cadmium metastannate (CdSnO3) (space group R32, No. 155), In_{Sn}, on 1 of 6 sublattice sites by DFT (PBE) => lattice constant a 5.627 Å, lattice constant c 14.65 Å, mean distance from the doped site to its 6 nearest neighbours 2.216 Å, change in volume per atom 0.427 %
S1 Se1 Ti1 (space group P3m1, No. 156), neutral Vac_{Ti}, 27 atoms/cell by PBE+D3(BJ) => density of states within about 0.4 eV of the Fermi level 0.339 states/eV per atom
NiAs-type chromium(II) selenide (space group P6_3/mmc, No. 194), (10-10) surface plane, d_slab = 9.8 Å by DFT (PBE) (remark: not the ground state) => density of states within about 0.2 eV of the Fermi level 0.415 states/eV per atom, spin polarisation near the Fermi level 65.42 %, largest spin moment on one atom 3.695 μB
In6P5As (space group P1), Si substituting for P (site 4 of 5), 1 in 10 by DFT (PBE) => lattice constant a 4.252 Å, lattice constant b 7.306 Å, lattice constant c 11.30 Å, mean distance from the doped site to its 4 nearest neighbours 2.594 Å, change in volume per atom 0.598 %
B1 hafnium nitride, (001) surface plane, d_slab = 11.3 Å by DFT (PBE) => mean distance to the nearest neighbour 2.234 Å, distance between the film's outermost nuclei 9.277 Å, shortest distance between two atoms 2.174 Å
Al1 As1 Ga3 N3 (space group P3m1, No. 156) by DFT-LDA (remark: doubtful) => density of states within about 0.4 eV of the Fermi level 0.109 states/eV per atom
ordered ScAl0.5In0.5O3 (space group R3, No. 146) by LAK => hole mass (harmonic mean over directions) 1.696 m_e
niobium digermanide (NbGe2) (space group I4/mmm, No. 139), (001) surface plane, d_slab = 4.2 Å by DFT (PBEsol) => surface energy 1.5 J/m2
ordered Cd0.5Hg0.5Se0.5Te0.5 (space group P3m1, No. 156) by DFT (PBEsol) (remark: without LO-TO splitting) => top optical phonon 175 cm-1
B2 Fe1 Ni1 (space group Pmn2_1, No. 31) by PET-OMat-S (machine-learned potential) => energy of formation -0.3 eV/atom
SiC (space group Imm2), Ga substituting for Si (site 2 of 3), 1 in 15 by r2SCAN meta-GGA => calculated widest gap near the Fermi level 0.531 eV, calculated gap between filled and empty levels 0.000 eV; vs measured: undoped SiC (6H, P63mc): band gap 3.0 eV (UV-Vis-NIR transmission)
In1 Li1 O6 W2 (space group Fm-3m, No. 225) by r2SCAN meta-GGA (remark: doubtful: the cell and its end members may not have kept one structure) => energy of mixing from LiWO3 and InWO3 in the R-3c structure 55.51 meV/atom
Al1 Pt2 Th1 (space group Cmcm, No. 63) by r2SCAN meta-GGA => density of states within about 0.4 eV of the Fermi level 0.566 states/eV per atom, highest zone-centre vibration of the computed cell 308.1 cm⁻¹
ferroelectric orthorhombic zirconia, (010) surface plane, d_slab = 10.2 Å by DFT (PBE) => electron affinity 3.8 eV; vs measured: ZrO2 (phase not stated): electron affinity 2.07 eV
tantalum disulfide (TaS2), Bi_{Ta} in a sheet, in-plane biaxial strain ε = +4%, substitution fraction 1/12 by DFT (PBE) => work function 6.0 eV
C6 Si5 Sn1 (space group P3m1, No. 156) by GFN1-xTB (tight binding) => shear modulus (Hill average) 124.3 GPa, Young's modulus (Hill average) 309.1 GPa, elastic constant C11 397.1 GPa, elastic constant C12 127.8 GPa